Calculated properties

compound  symmetry  functional  cell volume per atom [Å³ per atom]  observed
F6Li2MgZn  R3, #146  r2SCAN  10.0  -
Bi2La4Sb  I-42d, #122  r2SCAN+rVV10  33.6  -
Tl2Sr2USe6  C2/m  r2SCAN+rVV10  32.5  -
Cd2K11Sb5  P-1, #2  r2SCAN+rVV10  37.9  -
Au10In3  P6_3/m, #176  r2SCAN  18.3  volume = 17.71 Å³/atom (diffraction)
Cu2FeTi3(PO4)6  P1  r2SCAN+U  12.3  -
Ba8Au2Si  Cm  r2SCAN  47.3  -
Co5Ni12Y2  R-3m, #166  r2SCAN  12.4  -
KPb2LaBr8  P2/m  r2SCAN+rVV10  37.2  -
HfRuTi2  P4/mmm, #123  r2SCAN  16.9  -
Sr2AgAuBi2  P3m1  r2SCAN+rVV10  29.3  -
Ba2Mg6Zn  C2/m, #12  r2SCAN  29.6  -